{"compound": "wurtzite GaAs", "space_group": "P63mc", "system": "+3.6% uniaxial strain along [0001]", "method": "WC", "remark": "doubtful: the gap is so narrow that the bands may be crossed or inverted", "calculated smallest direct gap [eV]": 0.024, "lab value": "unstrained GaAs (cubic, F-43m): band gap 1.35 eV"}
{"compound": "Hf3GeO8", "space_group": "P-4m2", "method": "MACE-MPA-0 (machine-learned potential)", "atomic volume [Å3/atom]": 11.1}
{"compound": "CoAuSn8", "space_group": "C222", "method": "r2SCAN", "atomic volume [Å3/atom]": 23.7}
{"compound": "HfTi3O8", "space_group": "C2/m", "method": "r2SCAN", "ΔHf [eV/atom]": -3.48}
{"compound": "marcasite-type OsP2", "system": "+2% axial strain in the [100] direction", "method": "r2SCAN", "strain energy [meV per atom]": 6.741, "σ_uniaxial (tensile > 0) [GPa]": 7.340}
{"compound": "Hf2P", "space_group": "P-62m", "system": "under biaxial strain of -1.5% in the (0001) plane", "method": "r2SCAN", "electronic DOS in a window of about ±0.2 eV centered on the Fermi energy [states/eV per atom]": 0.502, "strain energy [meV per atom]": 7.355, "average in-plane stress (σxx + σyy)/2 (tensile > 0) [GPa]": -4.615}
{"compound": "Ba2ZrTiO6", "space_group": "P4/mmm", "system": "-1% biaxial strain in the (110) plane", "method": "PBE", "a-axis lattice constant [Å]": 4.145, "lattice parameter c [Å]": 8.152, "mass density [g cm⁻³]": 6.043, "mean nearest-neighbour distance [Å]": 2.189, "shortest Zr nearest-neighbour distance [Å]": 2.073, "longest Zr–neighbour distance in the first coordination sphere [Å]": 2.132}
{"compound": "fluorite CdF2", "space_group": "Fm-3m", "method": "HSE06+SOC", "calculated smallest direct gap [eV]": 5.572, "lab value": "smallest direct gap 8.7 eV"}
{"compound": "Fe2RhPtB4", "space_group": "Pm", "method": "MACE-MPA-0 (machine-learned potential)", "compression modulus [GPa]": 227}
{"compound": "WNi", "space_group": "P4/mmm", "system": "under biaxial strain of -1.6% in the (001) plane", "method": "r2SCAN", "strain component in the direction normal to (001) [%]": 2.121}
{"compound": "Mn3Co6Ga2Sb", "space_group": "P-3m1", "method": "r2SCAN", "remark": "doubtful: it includes the strain energy of another functional's geometry", "ΔHf [eV/atom]": -0.24}
{"compound": "Ga5Sb4As", "space_group": "R3m", "method": "PET-OMat-S (machine-learned potential)", "atomic volume [Å3/atom]": 28.8}
{"compound": "Ti2N2O", "space_group": "Cmc21", "method": "AM05", "calculated E_gap [eV]": 2.10}
{"compound": "MnSeO4F", "space_group": "Pnma", "method": "r2SCAN", "largest atomic spin magnetic moment [μ_B]": 3.770}
{"compound": "Bi3TiAl2O9", "space_group": "P4/mmm", "method": "SevenNet-l3i5 (machine-learned potential)", "atomic volume [Å3/atom]": 11.4}
{"compound": "HfO2", "space_group": "Pca21", "method": "LDA", "ΔHf [eV/atom]": -4.02, "lab value": "HfO2 (phase not stated): formation enthalpy -271.1 kcal/mol (298 K)"}